Computed values

- Sn4H8N2S2 in C2/c, +2% biaxial strain in the (001) plane: r2SCAN+rVV10 a-axis length 14.55 Å, lattice constant b 5.658 Å, c-axis lattice parameter 13.28 Å, ρ 3.545 g cm⁻³, average nearest-neighbor distance ⟨d$_{NN}$⟩ 1.768 Å, minimum first-shell distance around H 1.706 Å
- K$_2$PtC$_6$N$_6$ in P-31m, trigonal: PBEsol a-axis length 7.381 Å, c-axis lattice parameter 6.742 Å, ρ 2.242 g cm⁻³, average nearest-neighbor distance ⟨d$_{NN}$⟩ 1.446 Å; vs experiment: a = 7.393, c = 6.661 Å (296 K, diffraction)
- B$_2$NP in Pmn2$_1$, orthorhombic: r2SCAN a-axis length 2.881 Å, lattice constant b 5.064 Å, c-axis lattice parameter 4.744 Å, ρ 3.196 g cm⁻³, average nearest-neighbor distance ⟨d$_{NN}$⟩ 1.682 Å
- C$_{32}$H$_{16}$B$_2$Co$_2$O$_8$ in P-1, triclinic, +2.4% uniaxial deformation along [100]: rVV10 a-axis length 9.458 Å, lattice constant b 12.23 Å, c-axis lattice parameter 12.56 Å, ρ 1.603 g cm⁻³, average nearest-neighbor distance ⟨d$_{NN}$⟩ 1.199 Å, minimum first-shell distance around C 1.087 Å; vs experiment: C32H16B2Co2O8 (P-1): a = 9.226, b = 12.609, c = 12.694 Å (single crystal, 93 K, single-crystal X-ray diffraction, on the paper's own axes)
- Pt2S3Te in P-1, at 2 GPa: PBEsol a-axis length 5.994 Å, lattice constant b 6.144 Å, c-axis lattice parameter 7.348 Å, ρ 9.035 g cm⁻³, average nearest-neighbor distance ⟨d$_{NN}$⟩ 2.422 Å, minimum first-shell distance around Pt 2.376 Å
- C$_4$H$_4$TlI$_3$N$_2$ in P-1, triclinic, under an applied pressure of 4 GPa: r2SCAN+D3(BJ) a-axis length 6.759 Å, lattice constant b 8.785 Å, c-axis lattice parameter 8.960 Å, ρ 4.819 g cm⁻³, average nearest-neighbor distance ⟨d$_{NN}$⟩ 1.566 Å, minimum first-shell distance around N 1.323 Å
- Ru$_2$RhAl$_4$ in R-3m, rhombohedral: r2SCAN a-axis length 4.200 Å, c-axis lattice parameter 20.14 Å, ρ 6.686 g cm⁻³, average nearest-neighbor distance ⟨d$_{NN}$⟩ 2.507 Å
- MnFe$_8$Co$_3$Ni$_4$ in P4mm, tetragonal: PBEsol (remark: doubtful) a-axis length 2.460 Å, c-axis lattice parameter 28.15 Å, ρ 8.902 g cm⁻³, average nearest-neighbor distance ⟨d$_{NN}$⟩ 2.457 Å
- Ni$_3$In$_2$Se$_2$ in R-3m, rhombohedral: r2SCAN a-axis length 5.422 Å, c-axis lattice parameter 14.16 Å, ρ 7.788 g cm⁻³, average nearest-neighbor distance ⟨d$_{NN}$⟩ 2.412 Å, minimum first-shell distance around Ni 2.268 Å, longest Ni–X distance (X = first-shell neighbor) 2.268 Å; vs experiment: a = 5.414, c = 14.202 Å (293 K, X-ray diffraction)
- Ba2Si3O8 in P21, +1.5% biaxial strain in the (001) plane: r2SCAN a-axis length 12.66 Å, lattice constant b 4.763 Å, c-axis lattice parameter 13.84 Å, ρ 3.884 g cm⁻³, average nearest-neighbor distance ⟨d$_{NN}$⟩ 1.776 Å, minimum first-shell distance around O 1.580 Å; vs experiment: unstrained Ba2Si3O8 (P21/c): density 3.93 g/cm³
- HfTiMo$_2$Si$_4$ in Pmm2, orthorhombic, under an applied pressure of 6 GPa: r2SCAN a-axis length 3.141 Å, lattice constant b 7.871 Å, c-axis lattice parameter 4.800 Å, ρ 7.425 g cm⁻³, average nearest-neighbor distance ⟨d$_{NN}$⟩ 2.567 Å, minimum first-shell distance around Hf 2.670 Å
- Bi2O3 in P-421c: HSE06 a-axis length 7.889 Å, c-axis lattice parameter 5.666 Å, ρ 8.777 g cm⁻³, average nearest-neighbor distance ⟨d$_{NN}$⟩ 2.101 Å, minimum first-shell distance around O 2.096 Å, longest O–X distance (X = first-shell neighbor) 2.368 Å; vs experiment: a = 7.73, c = 5.659 Å (diffraction), density 9.14 g/cm³ (β, tetragonal)